Co3AlFe2 (space group P-3m1); PET-OMat-S (machine-learned potential); shear modulus (Hill average): 93.72 GPa; Young's modulus (Hill average): 240.7 GPa; highest zone-centre vibration of the computed cell: 349.0 cm⁻¹; energy of mixing from CoFe and CoAl in the Pm-3m structure: -7.986 meV/atom
(11-20) InAl<sub>2</sub>N<sub>2</sub>P surface (space group P3m1), 3.5 Å thick film; r2SCAN meta-GGA; surface energy: 0.75 J/m²
Bi<sub>4</sub>O<sub>4</sub>Cl<sub>3</sub>Br (space group Amm2), Bi<sub>i</sub><sup>×</sup>, calculated in a cell of 24 atoms; DFT (PBE); theoretical widest gap near the Fermi level: 1.471 eV; theoretical gap between filled and empty levels: 0.228 eV
(11-20) wurtzite mercuric selenide surface (space group P6<sub>3</sub>mc), 8.7 Å thick film; HSE06 hybrid DFT; electron affinity: 4.48 eV
CoNiCu (space group P3m1), Ni<sub>Co</sub><sup>×</sup>, 27-atom supercell, referenced to the pure elements; PET-OMat-S (machine-learned potential); formation energy: -0.09 eV
(11-20) Tl<sub>3</sub>Cl<sub>2</sub>I surface (space group P-6m2), 4.6 Å thick film; PBE0@PBE; ionization potential: 6.33 eV
K (space group Im-3m), (111) surface, 12.1 Å film; DFT (PBE); mean distance to the nearest neighbour: 4.460 Å; distance between the film's outermost nuclei: 10.35 Å; shortest distance between two atoms: 4.429 Å
Ca2CuO3, (001) film, about 12 Å thick, with Mg for the outermost Ca; PBE+D3(BJ) (remark: doubtful); density of states within about 0.2 eV of the Fermi level: 0.112 states/eV per atom
cubic tungsten(VI) oxide, H<sub>i</sub><sup>×</sup>, tungsten-rich, 32 atoms/cell; DFT-LDA (remark: doubtful: it includes the strain energy of another functional's geometry); formation energy: 2.25 eV
(11-20) Ga<sub>3</sub>As<sub>2</sub>Sb surface (space group P3m1), 4.1 Å thick film; vdW-DF-cx (remark: doubtful: it includes the strain energy of another functional's geometry); surface energy: 0.57 J/m²
In3PAs2 (space group P3m1), (11-20) surface, 4.3 Å film; DFT (PBE) (remark: doubtful: it includes the strain energy of another functional's geometry); surface energy: 0.40 J/m²
Bi2Sb2Se3Te3 (space group Pm); DFT (PBE); lattice constant a: 7.375 Å; lattice constant b: 4.254 Å; lattice constant c: 10.96 Å; density: 6.360 g/cm³; mean distance to the nearest neighbour: 2.923 Å; β of the conventional cell: 103.4 °
ε-indium monoselenide (space group P-6m2), ultrathin sheet, 1L; PBE+D3(BJ); electron affinity: 4.33 eV [lab value: InSe (layered, R3m): electron affinity = 4.45 eV (few layers)]
ZnWO4 (space group P2/c), (001) surface, 7.5 Å film; DFT (PBEsol); electron affinity: 5.06 eV
(010) SnSi<sub>2</sub>Ge<sub>3</sub> surface (space group Imm2), H-passivated thin film, t = 18.2 Å; HSE06@PBE; electron affinity: 3.40 eV
(001) B1 scandium mononitride surface, 18.0 Å thick film; DFT (PBEsol); work function: 3.60 eV